Crystal, Space group, Method, Remark, Result, experiment
fcc Al(111) on orthorhombic CuSbS2(001), -, r2SCAN+rVV10, -, shortest interatomic distance across the interface 2.36 Å; dipole-induced potential shift at the interface -0.458 eV, -
trigonal MgO2H2(0001) on antifluorite K2S(111), -, r2SCAN+rVV10, -, work of separation per unit area 0.607 J/m2; shortest interatomic distance across the interface 2.53 Å; dipole-induced potential shift at the interface -0.140 eV, -
cubic SrSe(100) on hexagonal CaAgAs(10-10), -, r2SCAN+rVV10, -, work of separation per unit area 0.805 J/m2; shortest interatomic distance across the interface 2.92 Å; dipole-induced potential shift at the interface -1.49 eV, -
TiCoB3, "Cmcm, no. 63", "a learned potential, on a structure that the potential relaxed and DFT didn't", -, "volume after relaxation with a machine-learning interatomic potential instead of DFT 8.17 Å^3/atom; E_f (MLIP energy and geometry, not DFT-relaxed) -0.734 eV/atom; MLP-predicted formation energy with respect to competing phases for a structure relaxed by the MLP only, without DFT 40 meV per atom", -
hexagonal YCuO2(10-10)/tetragonal AgAlS2(103) stack, -, r2SCAN+rVV10 with HSE06 band edges, -, valence band step from the substrate to the film -0.390 eV; conduction band step from the substrate to the film 0.346 eV, -
Td-WTe2–SnSe monolayer interface, -, r2SCAN+rVV10, -, work of adhesion W_adh for rigid separation 0.365 J/m2; equilibrium interlayer distance d_eq 3.13 Å; WF of the contact 4.71 eV; change in vacuum level upon adsorption of the 2D material -0.0628 eV, -
Ta3MoCo2B4, "Pmm2, no. 25", r2SCAN, -, crystallographic density D_x 12.39 g/cm^3; signed distance to the hull of all other phases (positive above) 11 meV per atom; cohesive energy (E_coh) 7.02 eV/atom; density of states at the Fermi level 0.44 per eV per atom, -
cuprite Cu2O(110)/tetragonal Ba2ZrO4(001) stack, -, r2SCAN+rVV10 with HSE06 band edges, -, valence band step from the substrate to the film 1.67 eV; conduction band step from the substrate to the film -0.985 eV, -
"tetragonal ZrO2(001) on hexagonal MoTe2(0001), fit 2", -, r2SCAN+rVV10, -, work of separation per unit area 0.295 J/m2; shortest interatomic distance across the interface 3.29 Å; dipole-induced potential shift at the interface 0.0759 eV, -
"hexagonal Ta5N6(10-12) on tetragonal GeO2(101), fit 2", -, r2SCAN+rVV10, this method failed a lab check: work of separation, work of separation per unit area 2.80 J/m2, -
fcc Au(111) on trigonal SrMg2N2(0001), -, r2SCAN+rVV10, -, shortest interatomic distance across the interface 2.47 Å; dipole-induced potential shift at the interface 2.29 eV, -
layered LiNbO2(0001)/monoclinic ZrS3(001) stack, -, r2SCAN+rVV10 with HSE06 band edges, -, valence band step from the substrate to the film 1.54 eV; conduction band step from the substrate to the film 1.93 eV, -
TiO2(100) (P42/mnm) on orthorhombic SrSi6N8(100), -, r2SCAN+rVV10, -, work of separation per unit area 3.30 J/m2; shortest interatomic distance across the interface 1.65 Å; dipole-induced potential shift at the interface -0.791 eV, -
"fcc Au(111) on top of cubic ZnS(111)B, fit 3", -, r2SCAN+rVV10 with HSE06 band edges, this method failed a lab check: a barrier's change between two metals on one substrate, n-type Schottky barrier height 2.08 eV; p-type Schottky barrier height 1.33 eV, "Au on ZnS: Schottky barrier for electrons 2 eV (300 K, n-type)"
CrBe2, P63/mmc, PBEsol, -, crystallographic density D_x 4.47 g/cm^3; signed distance to the hull of all other phases (positive above) -89 meV per atom; density of states at the Fermi level 0.29 per eV per atom, density 4.245 g/cm³ (X-ray density)
cubic LaS(100) on β-Mo2N(001), -, r2SCAN+rVV10, -, work of separation per unit area 1.85 J/m2; shortest interatomic distance across the interface 2.60 Å; work function of the film minus that of the substrate -1.74 eV, -
zinc(II) sulfide, "Pbam, no. 55", r2SCAN, -, mean atomic volume 20.0 Å^3/atom, "ZnS (4-layer polytype, P63mc): volume 19.81 Å³/atom (diffraction)"
Al0.1875Ga0.8125N/Al0.75Ga0.25N on AlN(0001), -, HSE06 + SOC, this method failed a lab check: barrier for holes, valence band step from the second layer to the first layer 0.616 eV, -
"monoclinic NbAs2(001) on TiSi2(001) (Fddd), fit 2", -, r2SCAN+rVV10, -, work of separation per unit area 3.34 J/m2; shortest interatomic distance across the interface 2.55 Å; work function of the film minus that of the substrate 0.405 eV, -
TiTaC, "Imma, no. 74", r2SCAN, -, G 70 GPa; elastic modulus (E) 188 GPa, -
cubic ScAs(100) on rock-salt CdO(100), -, r2SCAN+rVV10, this method failed a lab check: work of separation, work of separation per unit area 1.21 J/m2, -
Cu(111)/C-terminated MoC(0001) (tungsten carbide structure) interface, -, r2SCAN+rVV10, -, interface separation energy 4.50 J/m2; work of adhesion W_ad (at most 2γ_metal) 3.71 J/m2; contact angle 0 degrees; interlayer distance at the interface 1.48 Å, -
FeNi3Si8, "Pm-3m, no. 221", r2SCAN, -, theoretical energy gap 0.00 eV, -
Zn in the Al matrix (T = 600 K), -, r2SCAN, -, GB segregation free energy -0.160 eV; segregation energy at the most favourable site -0.212 eV; misfit volume ΔV -1.00 Å³, -